First-principles data

Within AM05, K₂SiO₃ (P2₁/c) (remark: it relaxed far from the starting structure) is found to have a mean atomic volume of 17 Å3/atom. Experiment gives it a volume of 16.80 Å³/atom (diffraction).

ZrS₃ (P2₁/m) was studied in revPBE (remark: the highest of several in any direction), where its zone-centre longitudinal optic mode frequency equals 525 cm-1.

hcp Gd (P6₃/mmc) was studied in HSE06+D3, where its Gd spin magnetic moment ms equals 7.54 Bohr magnetons. Measurements on Gd (P63/mmc) find an ordered moment of 6.44 μB (single crystal, for Gd, local 4f moment by spin density integration, below saturation at unstated measurement temperature, excludes conduction electron polarization, polarized neutron diffraction).

BaIrO3 (Pm-3m) was studied in GGA-PBE, where its a equals 4.060 Å. In experiments on it, a = 4.101 Å (diffraction).

Within LAK, ZnBaF₄ (Cmc2₁) is found to have a bulk elastic modulus of 65 GPa.

w-AlN was studied in r²SCAN+D3, where its isotropic shear modulus equals 133 GPa, its isotropic modulus of elasticity E equals 331 GPa, its orientation-averaged Poisson's ratio equals 0.243, its C11 equals 413 GPa, its C12 equals 142 GPa and its C13 equals 109 GPa. As measured, it has a shear modulus of 135 GPa (isotropic average of measured elastic constants), a Young's modulus of 310 GPa (hexagonal), a Poisson's ratio of 0.25 (ceramic, 298 K), a C11 of 410.5 GPa (single crystal, 300 K), a C12 of 140 GPa (hexagonal, single crystal, extracted by fitting measured SAW data, surface acoustic wave velocities) and a C13 of 99 GPa.

Within LAK, MnNa₂Ge₂Se₆ (I4/mcm) is found to have a mean atomic volume of 28 Å3/atom. When it is measured, the volume is 26.19 Å³/atom (153 K, diffraction).

RhSi (P2₁/c) was studied in HSE06+D3, where its heat of formation equals -1.1 eV atom⁻¹. Measurements on RhSi (P213) find a formation enthalpy of -122.17 kJ/mol, or -0.63312 eV/atom.